First-principles data

- LuNbO₄ in P2/c: r²SCAN+rVV10 calculated band gap 3.8 eV
- HfZrO₄(010) in Pmmn, film thickness 7.2 Å: DFT-PBE ionization energy 5.9 eV
- In₄GaSb₅ in Imm2: SCAN (remark: doubtful: it includes the strain energy of another functional's geometry) energy of formation -0.2 eV/atom
- Si₃C in R3m, Al_Si (next to 3 C), 1/21 substitution: SCAN (remark: doubtful: it includes the strain energy of another functional's geometry) substitution energy -1.5 eV
- WMoGe₂Si₂(010) in Amm2, film thickness 4.6 Å: revPBE (remark: doubtful: it includes the strain energy of another functional's geometry) surface energy 1.7 J/m2
- HfZr2TiN4 in Pmm2, neutral N vacancy (site 2 of 4), 32-atom cell, from the pure elements: DFT-r2SCAN defect formation energy 3.7 eV
- Ga₂Al₃(010) in Immm, film thickness 6.2 Å: rSCAN work function 4.6 eV
- IrPt3Al6 in P3m1: DFT-PBE density of states within about 0.4 eV of the Fermi level 0.257 states/eV per atom
- rutile TiO₂(001), film thickness 4.4 Å: DFT-r2SCAN ionization energy 5.6 eV; vs expt.: ionisation energy 7.36 eV (single crystal, (001) face, photoelectron spectroscopy)
- Na₂ClBr in R3̄m: DFT-r2SCAN energy of formation -2.0 eV/atom
- Ti₄H₅ in P4̄2m, v_Ti (q = 0), H-rich limit, 36-atom supercell: DFT-PBE defect formation energy 1.6 eV
- TaMnIrAl in F4̄3m: DFT (LDA) bulk modulus 269 GPa
- Zr₁₀Al₆O in P3̄1m, v_Zr (q = 0) (site 2 of 3), 34-atom cell, chemical potentials of the pure elements: DFT-PBE defect formation energy 2.5 eV
- TaReSi₄(100) in C2/m, film thickness 15.8 Å: DFT-PBE surface energy 2.0 J/m2
- W₂MoSi₆(100) in C2/m, film thickness 3.9 Å: RPBE (remark: doubtful: it includes the strain energy of another functional's geometry) surface energy 2.1 J/m2
- HfTiGeSi3, (100) film, about 9 Å thick (on the ordered crystal's own axes): DFT-r2SCAN work function 4.1 eV